DFT results

cubic InMo4Se8 [F-43m] (uniaxially strained by +3% along [110]) was studied in PBEsol, where its volume equals 21.0 Å³/atom.

monoclinic Ni3Fe2Mn [P2/m] (ε_biax = -0.75% in the (001) plane) was studied in SevenNet-l3i5 (machine-learned potential), where its energy relative to the unstrained cell equals 1.644 meV/atom and its mean in-plane stress, positive in tension equals -3.185 GPa.

PdPtSe2 [P-3m1] was studied in r2SCAN, where its volume equals 18.7 Å³/atom.

Experiment gives SrTiO3 (I4/mcm) a band gap of 3.2 eV (single crystal, 4.2 K, spectroscopic ellipsometry). Within HSE06, tetragonal strontium titanate is found to have a calculated band gap of 3.35 eV.

Within PBE, orthorhombic Ta3ZrSi4 [Pmm2] is found to have a density of states within about 0.2 eV of the Fermi level of 0.446 states/eV per atom.

Within PBEsol, trigonal ordered VS1.5Se0.5 [P3m1] is found to have a magnetic moment of 0.20 μB/atom.

PtAl3 [P4/mmm] was studied in revTPSS, where its calculated band gap equals 0.00 eV.

Co [Fm-3m] (spins alternating (001) planes) was studied in PBEsol (remark: doubtful), where its energy relative to the ferromagnetic start equals 127.4 meV per Co atom.

monoclinic InB2N2As [Cm] (cell parameters taken from InB2N2P) was studied in PBEsol, where its mean distance to the nearest neighbour equals 1.576 Å and its mean distance from the As site to its 2 nearest neighbours equals 1.945 Å.

Within PBE, δ2-molybdenum mononitride (remark: doubtful) is found to have a mean Fermi velocity of 3.587 10⁵ m/s.

Within LDA, cubic TaPbO3 [Pm-3m] is found to have a bulk modulus of 222 GPa.

Within PBEsol, rhombohedral Mg2GeSiO6 [R3] is found to have a formation energy of -2.51 eV/atom.

Measurements on unstrained Mg2CaSb2 (P-3m1) find a longitudinal speed of sound of 4.33 km/s (polycrystal) and a transverse speed of sound of 2.716 km/s (polycrystal). Within PBEsol, trigonal Mg2CaSb2 [P-3m1] (cell parameters taken from CaMg2Bi2) is found to have an elastic constant C33 of 58.29 GPa, an elastic constant C44 of 24.40 GPa, a Poisson's ratio (Hill average) of 0.209, a longitudinal speed of sound in a polycrystal of 4.192 km/s, a transverse speed of sound in a polycrystal of 2.543 km/s and an elastic Debye temperature of 270.8 K.

TaTi3Si3Ge [Pmm2] (+2.4% biaxial strain in the (001) plane, other dimensions held) was studied in PBEsol, where its density of states within about 0.2 eV of the Fermi level equals 0.631 states/eV per atom and its mean in-plane stress, positive in tension equals 6.355 GPa.

Within PBE+D3(BJ), NbWS4 [P-6m2] (+1% uniaxial strain along [11-20]) is found to have a density of states within about 0.2 eV of the Fermi level of 0.426 states/eV per atom, an energy relative to the unstrained cell of 1.116 meV/atom and a uniaxial stress, positive in tension of 1.968 GPa.

Within r2SCAN, orthorhombic IrNb [Pmma] is found to have a density of states within about 0.2 eV of the Fermi level of 0.902 states/eV per atom and a mean Fermi velocity of 4.380 10⁵ m/s.

tetragonal CuTh2 [I4/mcm] (cell parameters taken from Th2Au) was studied in MACE-MPA-0 (machine-learned potential), where its lowest optical phonon at the zone centre (negative if imaginary) equals 33.78 cm⁻¹.

Within PET-OMAD-S (machine-learned potential), tetragonal NbScBa2O6 [P4/mmm] is found to have a volume of 13.8 Å³/atom.

Within PBE, Hf2TiN3 [Immm] (+1.6% biaxial strain in the (001) plane) is found to have a longest distance from Hf to its first shell of neighbours of 2.263 Å and a strain normal to the (001) plane of -1.070 %.

orthorhombic Nb2TaK3O9 [Amm2] (ε_biax = +1.5% in the (100) plane) was studied in r2SCAN, where its electron effective mass equals 0.56 m_e.

Within vdW-DF, orthorhombic niobium disilicide [Cmcm] is found to have a density of states within about 0.2 eV of the Fermi level of 0.437 states/eV per atom.

Within PET-OMat-S (machine-learned potential), Fe2Co3Pd3 [P4mm] is found to have a volume of 12.9 Å³/atom.

Within PBE, tetragonal IrWO4 [P-421m] is found to have a formation energy of -1.30 eV/atom.

Within GFN1-xTB (tight binding), Ge5Sn [I-4m2] is found to have a volume of 25.5 Å³/atom.

monoclinic Sn4SeSTe2 [P2/m] (cell parameters taken from Pb4SeSTe2) was studied in MACE-MPA-0 (machine-learned potential), where its bulk modulus equals 31 GPa.

trigonal ZnMnAsBr [P3m1] (at p = 4 GPa) was studied in LDA, where its density of states within about 0.2 eV of the Fermi level equals 0.417 states/eV per atom, its mean Fermi velocity equals 3.897 10⁵ m/s, its spin polarisation near the Fermi level equals -32.51 % and its largest spin moment on one atom equals 4.228 μB.

In experiments on YAlO3 (P63/mmc), the volume is 12.34 Å³/atom (diffraction). YAlO3 [R-3c] (started as R3c) was studied in optB88-vdW, where its volume equals 10.2 Å³/atom.

Ga2B2N3P [Cm] was studied in PBE, where its electron effective mass equals 0.32 m_e.

Measurements on FeBr2 (P-3m1) find a formation enthalpy of -60.02 kcal/mol (298 K). Within LDA, CdI2-type iron(II) bromide (remark: doubtful: it includes the strain energy of another functional's geometry) is found to have a formation energy of -0.60 eV/atom.

Within PBEsol, wurtzite Si0.5Ge0.5 is found to have a volume of 21.7 Å³/atom.

Within Tersoff (force field), trigonal ordered Ge0.625Si0.375 [P3m1] is found to have a volume of 21.6 Å³/atom.

tetragonal ordered In0.5Ga0.5N [P-4m2] (ε_biax = +0.5% in the (001) plane) was studied in PBEsol, where its lowest optical phonon at the zone centre (negative if imaginary) equals 146.7 cm⁻¹.